Computed values

Q: What does r²SCAN give for ScHf2Ti3 [P-62m, #189]?
A: The resistivity times mean free path along worst axis is 22.3 ×10⁻¹⁶ Ω m² and the spin polarisation of current is 1 %.

Task: estimate the r2SCAN+U result for CuNiGaF6 [P-31c, #163].
Answer: Neel temperature 0.55 K, mean field temperature 0.91 K, Curie Weiss temperature -1.0 K, magnon bandwidth 0.25 meV, fastest magnon speed 0.17 km/s and slowest magnon speed 0.05 km/s

Q: What does r²SCAN give for HfZrCo [Ima2, #46]?
A: The quadrupole coupling size (Zr) is 37.9 MHz, the highest NQR line (Zr) is 10.6 MHz, the field gradient Vzz (Co) is -2.21 ×10²¹ V/m², the field gradient's asymmetry (Co) is 0.08, the quadrupole coupling size (Co) is 22.4 MHz and the highest NQR line (Co) is 4.81 MHz.

Task: estimate the r²SCAN result for CoS2 [Pnnm].
Answer: net magnetic moment 0.33 μB/atom
As measured, CoS2 (cubic pyrite, Pa-3) has a saturation moment per atom of 0.3167 μB (single crystal, 2 K, SQUID magnetometry).

Q: What does r2SCAN+rVV10 give for SrHfBi3 [Pbcm, #57]?
A: The plasma frequency is 3.66 eV, the rms Fermi velocity is 5.22 ×10⁵ m/s, the resistivity times mean free path is 25.8 ×10⁻¹⁶ Ω m², the lowest plasma frequency is 0.70 eV, the highest plasma frequency is 4.63 eV and the resistivity times mean free path along best axis is 16.5 ×10⁻¹⁶ Ω m².

Task: estimate the r²SCAN result for Sc6Pd5Si [Cmmm, #65].
Answer: states at the Fermi level per eV per atom of its element (Sc 3d) 0.66, states at the Fermi level per eV per atom of its element (Pd 4d) 0.22 and states at the Fermi level per eV per atom of its element (Si 3p) 0.45

Q: What does r²SCAN give for La2MgPt6B [R-3m, #166]?
A: The plasma frequency is 2.87 eV, the rms Fermi velocity is 4.55 ×10⁵ m/s, the resistivity times mean free path is 29.8 ×10⁻¹⁶ Ω m², the lowest plasma frequency is 1.67 eV, the highest plasma frequency is 3.31 eV and the resistivity times mean free path along best axis is 23.2 ×10⁻¹⁶ Ω m².

Task: estimate the r²SCAN result for SrCuO2(O2) [P-1, #2].
Answer: mean Bader basin volume (Sr) 17.4 Å³, mean Bader basin volume (Cu) 9.9 Å³ and mean Bader basin volume (O) 13.0 Å³

Q: What does HSE06 give for paralstonite Ba0.5Ca0.5CO3?
A: The calculated band gap is 6.10 eV.

Q: What does r²SCAN give for the 99Ru Mössbauer spectrum of CaRu2PN [Cmcm]?
A: The isomer shift against Ru metal (Ru) is -0.32 mm/s, the quadrupole coupling (Ru) is 0.48 mm/s, the field gradient Vzz (Ru) is 6.26 ×10²¹ V/m² and the field gradient's asymmetry (Ru) is 0.94.

Q: What does r²SCAN give for ScZr5P6 [C2/m, #12]?
A: The field gradient Vzz (Sc) is -0.14 ×10²¹ V/m², the field gradient's asymmetry (Sc) is 0.05, the quadrupole coupling size (Sc) is 0.733 MHz and the highest NQR line (Sc) is 0.157 MHz.

Task: estimate the r²SCAN result for Na2LaSbS4 [Imma, #74].
Answer: volume 24.2 Å³/atom

Task: estimate the r2SCAN+rVV10 result for C16H11BrCl2O2 [P-1, #2].
Answer: hole mass (along [110]) 7.0 m_e and hole mass (at 5° from [1−10]) 18 m_e

Task: estimate the r²SCAN result for ZrRhIn2 [Cmcm, #63].
Answer: permittivity at 633 nm (ε1) -1.4 and permittivity at 633 nm (ε2) 27

Q: What does r2SCAN+rVV10 give for C24H22Cu2I2N4 [P-1]?
A: The electron density of states mass is 3.5 m_e, the effective density of conduction states at 300 K is 1.6e+20 per cm³, the distance to the next conduction band is 0.05 eV, the hole mass is 20 m_e, the hole density of states mass is 14 m_e and the effective density of valence states at 300 K is 1.3e+21 per cm³.

Q: What does r²SCAN give for Rb3Sr2PaO6 [C2/m]?
A: The volume is 19.0 Å³/atom.

Q: What does r²SCAN give for Sc5Mg4Rh [P4/mmm]?
A: The mean Bader basin volume (Sc) is 16.7 Å³, the mean Bader basin volume (Mg) is 25.7 Å³ and the mean Bader basin volume (Rh) is 32.5 Å³.

Q: What does r2SCAN+rVV10 give for Ag2MnSnSe4 [Pmn21]?
A: The hole mass (along a) is 0.41 m_e, the hole mass (along c) is 2.5 m_e and the hole mass (along b) is 3.7 m_e.

Q: What does r²SCAN give for La2IrSn [Cmcm]?
A: The interband ε2 (3 eV) is 13 and the interband ε2 (5 eV) is 9.9.

Q: What does r2SCAN+U give for Sr2FeRhO6 [R-3, #148]?
A: The colour CIELAB (L*) is 50, the colour CIELAB (a*) is 5, the colour CIELAB (b*) is 0.00 and the colour CIELAB (C*) is 5.

Q: What does HSE06 give for NiSc2NpO8 [C2/m, #12]?
A: The calculated band gap is 1.88 eV.

Q: What does HSE06 give for Na3PrAc2Te6 [C2/m, #12] (remark: 4f levels left out)?
A: The calculated least direct gap is 2.19 eV, the calculated band gap with spin-orbit coupling is 1.82 eV and the calculated least direct gap with spin-orbit coupling is 1.97 eV.

Task: estimate the r²SCAN result for ordered ScRhGa0.5Al1.5 [Cm, #8].
Answer: plasma frequency 4.49 eV, rms Fermi velocity 4.71 ×10⁵ m/s, resistivity times mean free path 12.1 ×10⁻¹⁶ Ω m², lowest plasma frequency 4.28 eV, highest plasma frequency 4.79 eV and resistivity times mean free path along best axis 11.0 ×10⁻¹⁶ Ω m²

Task: estimate the r²SCAN result for CaIr2In5 [Immm, #71].
Answer: permittivity at 633 nm (ε1) -1.7 and permittivity at 633 nm (ε2) 20